First-principles data

Within GGA-PBEsol, Be2Si2BiSb3 (C2) is found to have a volume of 24.8 Å^3/atom. monoclinic AlLaSeS (Pm, monoclinic) (ε_biax = -1.6% in the (001) plane) was studied in GGA-PBEsol, where its strain energy equals 4.807 meV per atom and its average in-plane stress (σxx + σyy)/2 (tensile > 0) equals -2.126 GPa. Within TM, trigonal CV₂ (P3̄m1, trigonal) (remark: doubtful: the cell isn't fully relaxed) is found to have an average DOS within approximately ±0.4 eV of the Fermi level of 0.575 states/eV per atom. Within GGA-PBEsol, zinc-blende boron monophosphide (F4̄3m, cubic) (-0.8% axial strain in the [001] direction) is found to have a volume of 11.5 Å^3/atom. Experiment gives unstrained BP (F-43m) a volume of 11.77 Å³/atom (diffraction). tetragonal ScZrP (scandium zirconium phosphide) (P4/nmm, tetragonal) was studied in TPSS, where its calculated band-gap energy equals 0.00 eV. Within GGA-PBEsol, tetragonal intermetallic SrRhGa₆ (P4/mmm, tetragonal) is found to have an average DOS within approximately ±0.2 eV of the Fermi level of 0.320 states/eV per atom. NiCN2 (Cmcm) was studied in HSE, where its volume equals 10.0 Å^3/atom. In experiments on NiCN2 (P63/mmc), the volume is 9.98 Å³/atom (293 K, diffraction). Within GGA-PBEsol, monoclinic Mg₆SSe₂Te₃ (Pm, monoclinic) (ε_biax = +2.4% in the (100) plane) is found to have a strain energy of 6.022 meV per atom and an average in-plane stress (σxx + σyy)/2 (tensile > 0) of 1.389 GPa. Within evGW0@r2SCAN, stannite-type HgCu₂SiTe₄ (uniaxial ε_[100] = +1.6%, ε⊥ = 0) is found to have a calculated minimum vertical band gap of 0.433 eV. Within r²SCAN, tetragonal CsRbNa₂Se₂ (cesium rubidium sodium selenide) (P4mm, tetragonal) is found to have a ΔHf of -1.31 eV atom⁻¹. rhombohedral AgRhSe₂ (silver rhodium selenide) (R3̄m, rhombohedral) was studied in GGA-PBEsol, where its average DOS within approximately ±0.2 eV of the Fermi level equals 0.384 states/eV per atom and its mean Fermi speed equals 3.032 10⁵ m/s. Within r²SCAN, tetragonal CaHfN₂ (calcium hafnium nitride) (I4̄2d, tetragonal) is found to have a minimum optical phonon frequency ω_min at the Γ point (imaginary modes negative) of 170.5 cm-1, a relative permittivity εr (electronic contribution, averaged over directions) of 5.341 and a static refractive index n(0) averaged over directions of 2.311. monoclinic SrZn₂F₆ (strontium zinc fluoride) (C2/m, monoclinic) (ε_biax = +1.2% in the (001) plane) was studied in GGA-PBEsol, where its minimum optical phonon frequency ω_min at the Γ point (imaginary modes negative) equals 73.74 cm-1, its relative permittivity εr (electronic contribution, averaged over directions) equals 2.276 and its static refractive index n(0) averaged over directions equals 1.509. Within r²SCAN, tetragonal BiGa₂Co₄Nb₄Sb (I4̄, tetragonal) is found to have a volume of 16.6 Å^3/atom. orthorhombic antimony orthophosphate (SbPO₄) (Cmcm, orthorhombic) was studied in optB86b-vdW, where its ΔHf equals -2.01 eV atom⁻¹. Zn2Cl3Br (Pmm2) was studied in AFQMC, where its atomization energy per atom equals 2.692 eV atom⁻¹. Within GGA-PBEsol, tetragonal In₂GaAl₂N₅ (indium gallium aluminum nitride) (I4̄m2, tetragonal) is found to have a volume of 12.5 Å^3/atom. Within HSE, Si2CGe (P3m1) (+2.4% biaxial strain in the (0001) plane, other dimensions held) is found to have a calculated band-gap energy of 0.00 eV. Within BEEF-vdW, hexagonal Lu₂ZnC (lutetium zinc carbide) (P6₃/mmc, hexagonal) is found to have a volume of 20.0 Å^3/atom. B2 ruthenium monoaluminide (under +4.5% shear between [001] and [110]) was studied in DFT-LDA, where its minimum optical phonon frequency ω_min at the Γ point (imaginary modes negative) equals 294.4 cm-1. rhombohedral intermetallic Mg₂IrAl₃ (R3̄m, rhombohedral) was studied in r²SCAN, where its average DOS within approximately ±0.2 eV of the Fermi level equals 0.322 states/eV per atom, its direction-averaged Drude plasma frequency equals 4.693 eV, its free-carrier plasma energy in the ab plane equals 4.609 eV, its Drude ħω_p (c-axis component) equals 4.857 eV, its ρ0λ averaged over transport directions equals 16.24 10⁻¹⁶ Ω m² and its ρ0λ within the basal plane equals 16.70 10⁻¹⁶ Ω m². orthorhombic tricarbon disulfide (C₃S₂) (Cmce, orthorhombic) (pressurized to 1 GPa) was studied in rVV10, where its volume equals 18.8 Å^3/atom. tetragonal intermetallic BaZnIn₃ (I4̄m2, tetragonal) was studied in PET-MAD-S 1.6 (machine-learned potential) (remark: without LO-TO splitting), where its highest phonon wavenumber at q = 0 (without LO–TO splitting) equals 155 cm-1. trigonal Cs₂AgRhCl₆ (cesium silver rhodium chloride) (P3̄m1, trigonal) (ε_biax = -2% in the (101̄0) plane) was studied in r²SCAN, where its static dielectric constant equals 6.6. Ni5Al4Si (P4/mmm) was studied in GGA-PBEsol (remark: without LO-TO splitting), where its highest phonon wavenumber at q = 0 (without LO–TO splitting) equals 368 cm-1. Within DD-r2SCANH, monoclinic FrBrCl (C2/m, monoclinic) (pressurized to 4 GPa) is found to have a calculated minimum vertical band gap of 4.029 eV. Within GGA-PBEsol, trigonal LiRbTeCl₆ (P312, trigonal) is found to have a calculated band-gap energy of 3.08 eV. Within MS-PBEl, hexagonal CoCrN₂ (cobalt chromium nitride) (P6₃mc, hexagonal) (using the CoMoN₂ cell parameters) is found to have an average DOS within approximately ±0.2 eV of the Fermi level of 0.350 states/eV per atom, a spin polarisation of the electronic states near the Fermi level of -26.80 % and a largest single-site spin moment (m_max) of 2.244 μB. Within r2SCAN+rVV10, triclinic PtO₂F₂ (P1̄, triclinic) is found to have a ΔHf of -0.81 eV atom⁻¹. Within SevenNet-0 (machine-learned potential), tetragonal Ba₂TlVO₆ (barium thallium vanadium oxide) (I4/m, tetragonal) (using the Ba₂TlNbO₆ cell parameters) (remark: without LO-TO splitting) is found to have a highest phonon wavenumber at q = 0 (without LO–TO splitting) of 672 cm-1. tetragonal CsRbBr₂ (cesium rubidium bromide) (P4/mmm, tetragonal) was studied in DFT-LDA, where its volume equals 33.6 Å^3/atom. Within PET-OMAD-S (machine-learned potential), β-bismuth tetratitanate (uniaxial ε_[010] = +1%, ε⊥ = 0) (remark: without LO-TO splitting) is found to have a highest phonon wavenumber at q = 0 (without LO–TO splitting) of 855 cm-1.